Simulation summary

compound & symmetry & case & method & remark & result & experiment \\
\hline
MgZn4O5 & I-4m2 & - & GGA-PBEsol & without LO-TO splitting & highest zone-center phonon 602 cm⁻¹ & - \\
PbSSeSn & R3m & - & PET-OMAD-S (machine-learned potential) & - & volume 26 Å³ per atom & - \\
Al3Ir & P-3m1 & - & SG4 & doubtful & mean Fermi velocity 5.541 10⁵ m/s & - \\
Mg2Cd3Te5 & I-4m2 & +2.4% uniaxial strain along [100] & HSE & - & calculated band gap 2.1 eV & Cd0.6Mg0.4Te (alloy, F-43m): band gap = 2.35 eV (film, 5 K) \\
AlTi & Pm-3m & using the FeAl cell parameters & HSE & - & density of states within about 0.2 eV of the Fermi level 0.421 states/eV per atom; mean Fermi velocity 6.128 10⁵ m/s & - \\
ClLuO4Sb2 & P4/mmm & +0.8% isotropic strain within the (100) plane & r²SCAN & - & static dielectric constant 39 & - \\
AsTeY & P4/nmm & under 1.5 GPa & LDA & - & density of states within about 0.2 eV of the Fermi level 0.348 states/eV per atom & - \\
F4MnRb2 & I4/mmm & - & r2SCAN+rVV10 & doubtful: it includes the strain energy of another functional's geometry & formation energy -3.0 eV per atom & - \\
AsBaRb & F-43m & - & GGA-PBEsol & - & Poisson's ratio (Hill average) 0.319; longitudinal speed of sound in a polycrystal 2.929 km/s; transverse speed of sound in a polycrystal 1.510 km/s; elastic Debye temperature 146.8 K & - \\
CuHgNaSSe3Sn & P1 & - & PET-MAD-S 1.6 (machine-learned potential) & - & shear modulus (Hill average) 13.63 GPa; Young's modulus (Hill average) 37.10 GPa; highest zone-centre vibration of the computed cell 310.1 cm⁻¹; energy of mixing from Na2HgSnSSe3 and Cu2HgSnSSe3 in the Cm structure 10.36 meV/atom; Poisson's ratio (Hill average) 0.361; longitudinal speed of sound in a polycrystal 3.443 km/s & - \\
AlIrMgZr & F-43m & - & PBE0 & - & calculated band gap 2.1 eV & - \\
FNa3O4 & I4/mmm & - & GGA-PBEsol & - & bulk modulus 41 GPa & - \\